First-principles data

formula	symmetry	system	functional	remark	result	experiment
B2 SrCd	-	applied [001]–[110] shear of +2.25%	DFT-PBEsol	doubtful: the differences between the cells may be largely numerical noise or rounding	isotropically averaged Drude plasma energy 4.840 eV; orientationally averaged ρλ figure of merit 14.92 10⁻¹⁶ Ω m²	-
Ru2Al3	I4/mmm	-	DFT-r2SCAN	-	isotropically averaged Drude plasma energy 4.392 eV; ab-plane unscreened plasma frequency 4.933 eV; unscreened plasma frequency along c 3.033 eV; orientationally averaged ρλ figure of merit 17.02 10⁻¹⁶ Ω m²; ρλ perpendicular to the c-axis 13.80 10⁻¹⁶ Ω m²; out-of-plane (c-axis) ρλ product 31.91 10⁻¹⁶ Ω m²	-
Au2AgSn	P-6m2	-	DFT-PBEsol	-	isotropically averaged Drude plasma energy 7.050 eV; ab-plane unscreened plasma frequency 7.319 eV; orientationally averaged ρλ figure of merit 9.493 10⁻¹⁶ Ω m²; ρλ perpendicular to the c-axis 9.379 10⁻¹⁶ Ω m²; out-of-plane (c-axis) ρλ product 9.729 10⁻¹⁶ Ω m²	-
LaIr2	Fd-3m	-	DFT-PBEsol	-	isotropically averaged Drude plasma energy 2.458 eV; orientationally averaged ρλ figure of merit 31.58 10⁻¹⁶ Ω m²	-
rock-salt ScAs	Fm-3m	-	DFT-r2SCAN	-	isotropically averaged Drude plasma energy 2.588 eV; orientationally averaged ρλ figure of merit 52.82 10⁻¹⁶ Ω m²; Poisson's ratio from the Hill-averaged bulk and shear moduli 0.226; longitudinal sound velocity vl (polycrystalline) 5.997 km/s; transverse acoustic velocity vT in polycrystalline form 3.568 km/s; elastic-constant Debye temperature TD 429.6 K	-
CsCl-type HfOs	-	-	AM05	-	isotropically averaged Drude plasma energy 4.546 eV; orientationally averaged ρλ figure of merit 22.21 10⁻¹⁶ Ω m²; Poisson's ratio from the Hill-averaged bulk and shear moduli 0.279; longitudinal sound velocity vl (polycrystalline) 4.747 km/s; transverse acoustic velocity vT in polycrystalline form 2.630 km/s; elastic-constant Debye temperature TD 341.9 K	-
hcp Zn	P63/mmc	-	WC	-	isotropically averaged Drude plasma energy 9.200 eV; ab-plane unscreened plasma frequency 8.423 eV; unscreened plasma frequency along c 10.59 eV; orientationally averaged ρλ figure of merit 9.207 10⁻¹⁶ Ω m²; ρλ perpendicular to the c-axis 10.57 10⁻¹⁶ Ω m²; out-of-plane (c-axis) ρλ product 7.316 10⁻¹⁶ Ω m²	plasma energy = 10 eV, plasma energy = 10.01 eV
rhombohedral Sb	R-3m	+2% biaxial strain in the (0001) plane, other dimensions held	DFT-PBEsol	doubtful	isotropically averaged Drude plasma energy 2.481 eV; ab-plane unscreened plasma frequency 2.698 eV; orientationally averaged ρλ figure of merit 75.11 10⁻¹⁶ Ω m²; ρλ perpendicular to the c-axis 66.97 10⁻¹⁶ Ω m²	-
Nb2C	P-3m1	under 3 GPa pressure	DFT-r2SCAN	doubtful	isotropically averaged Drude plasma energy 3.189 eV; ab-plane unscreened plasma frequency 3.093 eV; unscreened plasma frequency along c 3.373 eV	-
RhAl3	Pm-3m	-	DFT-PBEsol	-	isotropically averaged Drude plasma energy 5.679 eV; orientationally averaged ρλ figure of merit 12.32 10⁻¹⁶ Ω m²; Poisson's ratio from the Hill-averaged bulk and shear moduli 0.341; longitudinal sound velocity vl (polycrystalline) 6.353 km/s; transverse acoustic velocity vT in polycrystalline form 3.119 km/s; elastic-constant Debye temperature TD 430.8 K	-
rock-salt LaSb	Fm-3m	-	DFT-PBEsol	-	isotropically averaged Drude plasma energy 1.614 eV; orientationally averaged ρλ figure of merit 97.30 10⁻¹⁶ Ω m²; mean magnitude of the group velocity on the Fermi surface 5.398 10⁵ m/s	-
Pd2Si	Fm-3m	-	DFT-PBEsol	-	isotropically averaged Drude plasma energy 6.755 eV; ab-plane unscreened plasma frequency 7.242 eV; unscreened plasma frequency along c 5.990 eV; ρλ perpendicular to the c-axis 7.504 10⁻¹⁶ Ω m²; out-of-plane (c-axis) ρλ product 13.58 10⁻¹⁶ Ω m²	Pd2Si (P-62m): plasma energy = 2.8 eV (Drude fit to optical constants)
B2 YRh	Pm-3m	-	DFT-r2SCAN	-	isotropically averaged Drude plasma energy 4.518 eV; orientationally averaged ρλ figure of merit 15.08 10⁻¹⁶ Ω m²	-
In	I4/mmm	+3% shear strain between [001] and [100]	DFT-r2SCAN	doubtful: the k-mesh, or the interpolation on it, may be too coarse	isotropically averaged Drude plasma energy 10.87 eV; orientationally averaged ρλ figure of merit 7.090 10⁻¹⁶ Ω m²	unstrained In (I4/mmm): plasma energy = 10.9 eV (unrestricted Drude plus two-Lorentz fit)
HfGeN2	P-6m2	-	DFT-PBEsol	-	isotropically averaged Drude plasma energy 1.989 eV; ab-plane unscreened plasma frequency 1.692 eV; unscreened plasma frequency along c 2.478 eV; orientationally averaged ρλ figure of merit 41.74 10⁻¹⁶ Ω m²; ρλ perpendicular to the c-axis 46.56 10⁻¹⁶ Ω m²; out-of-plane (c-axis) ρλ product 34.59 10⁻¹⁶ Ω m²	-
LuAuGe	P6_3mc	-	DFT-PBEsol	-	isotropically averaged Drude plasma energy 1.709 eV; ab-plane unscreened plasma frequency 1.884 eV; unscreened plasma frequency along c 1.290 eV; orientationally averaged ρλ figure of merit 79.91 10⁻¹⁶ Ω m²; ρλ perpendicular to the c-axis 67.94 10⁻¹⁶ Ω m²; out-of-plane (c-axis) ρλ product 123.4 10⁻¹⁶ Ω m²	-